Formula  Symmetry  Method  V/N [A^3/atom]  measured
AlC2CsO6  P-1, No. 2  r²SCAN  13  -
Co8Mn  I4/mmm, No. 139  MEAM (force field)  11  -
Bi2Te3  Pnma, No. 62  rVV10  36  Bi2Te3 (R-3m): volume 33.95 Å³/atom (diffraction)
In6GaAs3Sb4  Cm  PET-MAD-S 1.6+D3(BJ) (machine-learned potential)  31  -